NiLaCa2Sr (space group P4/mmm), biaxial ε_∥ = -1.5%, (100) plane; MS1; atomic volume 36.2 A^3/atom
GaMo2C MAX phase; MS1; atomic volume 13.2 A^3/atom
AlGdO3 (space group R-3c); GGA-PBEsol; atomic volume 10.2 A^3/atom; vs experimental value: AlGdO3 (Pnma): volume = 10.38 Å³/atom (295 K, diffraction)
BaMg3O4 (space group Cmmm); PET-OMAD-S (machine-learned potential); atomic volume 12.4 A^3/atom
HgSn2Pb2S5 (space group Cm), biaxial ε_∥ = -0.75%, (010) plane; r²SCAN; atomic volume 25.6 A^3/atom
VMoSe4 (space group P-6m2); rVV10; atomic volume 21.2 A^3/atom
AuGaTe2 (space group I-42d), +3.6% uniaxial strain along [110]; HSE; atomic volume 30.4 A^3/atom
AlScB4 (space group P6/mmm), m/n superlattice, m = 2, n = 2; r²SCAN; atomic volume 9.2 A^3/atom
Ga4PN2Sb (space group P-4m2); r²SCAN+SOC; atomic volume 17.1 A^3/atom
CV2 (space group P-3m1); DFT-LDA; atomic volume 10.3 A^3/atom; vs experimental value: CV2 (Pbcn): volume = 10.99 Å³/atom (diffraction)
Sn2GeSi (space group P3m1); PET-OMAD-S (machine-learned potential); atomic volume 27.5 A^3/atom
SrAu2CuSn (space group I-4m2); HSE; atomic volume 22.8 A^3/atom
GaIn2Cu3Te6 (space group Cm); GGA-PBEsol; atomic volume 28.6 A^3/atom
Cr3N2 (space group R-3m); MACE-MPA-0 (machine-learned potential); atomic volume 8.9 A^3/atom
AlBa2AsO6 (space group Fm-3m); rSCAN; atomic volume 11.8 A^3/atom
SnSi4Ge2C (space group Cm); GFN1-xTB (tight binding); atomic volume 20.1 A^3/atom